Calculated properties

cubic Ni (nickel) [#225] was studied in PBE, where its volume equals 10.9 A^3/atom. When Ni (Fm-3m) is measured, the volume is 10.94 Å³/atom (diffraction). Within PBEsol, HfZr2Nb2N5 [Cm] (+3% uniaxial strain along [010]) is found to have a volume of 11.3 A^3/atom. Within PET-OMAD-S+D3(BJ) (machine-learned potential), tetragonal SnTiBa2O6 [#123] is found to have a volume of 13.0 A^3/atom. cubic InCu2Tm [#225] was studied in PBEsol, where its volume equals 17.4 A^3/atom. Experimentally, it has a volume of 17.25 Å³/atom (diffraction).